Task: estimate the r²SCAN+U result for V2ThMgO8 [#4].
Answer: bulk modulus B 52 GPa

Task: estimate the r²SCAN+rVV10 result for PtPd3Tl2Te6 [#164].
Answer: bulk modulus B 37 GPa

Task: estimate the r2SCAN result for NiCo2Fe5 [#139].
Answer: bulk modulus B 189 GPa

Q: What does r2SCAN give for AlBeSiO3N [#176]?
A: The bulk modulus B is 195 GPa.

Q: What does r2SCAN give for Sc2GeSe2 [#129]?
A: The bulk modulus B is 71 GPa.

Task: estimate the r²SCAN+rVV10 result for ScCdTe [#129].
Answer: bulk modulus B 61 GPa

Q: What does r2SCAN give for Al3Ir8Sc4Si [#221]?
A: The bulk modulus B is 217 GPa.

Task: estimate the PBEsol result for SrLiO [#129].
Answer: bulk modulus B 46 GPa

Task: estimate the PBEsol result for tetragonal rhenium disilicide.
Answer: bulk modulus B 239 GPa

Task: estimate the r²SCAN+rVV10 result for In4GeAs3 [#121].
Answer: bulk modulus B 56 GPa

Task: estimate the r2SCAN result for Sn2Ac2O7 [#227].
Answer: bulk modulus B 163 GPa

Q: What does PBEsol give for Y6Li2N7 [#166]?
A: The bulk modulus B is 146 GPa.

Task: estimate the PBEsol result for ordered Hf0.75Ti0.25O2 [#215].
Answer: bulk modulus B 235 GPa

Task: estimate the r2SCAN result for potassium metaborate [#167].
Answer: bulk modulus B 38 GPa

Q: What does r2SCAN give for Mg4RhPd [P4/nbm]?
A: The bulk modulus B is 65 GPa.

Task: estimate the PBEsol result for ZnOHCl [#33].
Answer: bulk modulus B 10 GPa

Q: What does r2SCAN give for CrBO3 [R-3c]?
A: The bulk modulus B is 215 GPa.

Task: estimate the r2SCAN result for Si2B [#141].
Answer: bulk modulus B 120 GPa

Q: What does r2SCAN give for Rh2PbO4 [#11]?
A: The bulk modulus B is 133 GPa.

Task: estimate the r2SCAN result for ZrGeSi [#63].
Answer: bulk modulus B 124 GPa

Q: What does r2SCAN give for AlHf2N MAX phase?
A: The bulk modulus B is 166 GPa.

Q: What does r²SCAN+rVV10 give for ZnCu3Te4 [#121]?
A: The bulk modulus B is 62 GPa.

Q: What does r2SCAN give for ScTbSe2 [#166]?
A: The bulk modulus B is 87 GPa.

Q: What does r2SCAN give for Zn2Pt4Ca2Sr3P6 [#164]?
A: The bulk modulus B is 91 GPa.

Q: What does r2SCAN give for In5Ga2 [Ibam]?
A: The bulk modulus B is 45 GPa.

Q: What does r²SCAN+U give for MoO3 [R3c]?
A: The bulk modulus B is 35 GPa.

Q: What does r2SCAN give for V2Ta3TiC [#227]?
A: The bulk modulus B is 187 GPa.

Task: estimate the r2SCAN result for Nb10Ta5Ba2O32 [#146].
Answer: bulk modulus B 139 GPa

Q: What does r²SCAN+rVV10 give for SnNi5Te2 [#139]?
A: The bulk modulus B is 54 GPa.

Task: estimate the r²SCAN+rVV10 result for delta-GaSe [P63mc].
Answer: bulk modulus B 32 GPa
Measurements on GaSe (P-6m2) find a bulk modulus of 35.5 GPa (synchrotron X-ray diffraction in a diamond anvil cell).

Q: What does r2SCAN give for AlRu4Ge3 [#123]?
A: The bulk modulus B is 231 GPa.

Q: What does r²SCAN+rVV10 give for GaSn2Ge2 [I41/amd]?
A: The bulk modulus B is 55 GPa.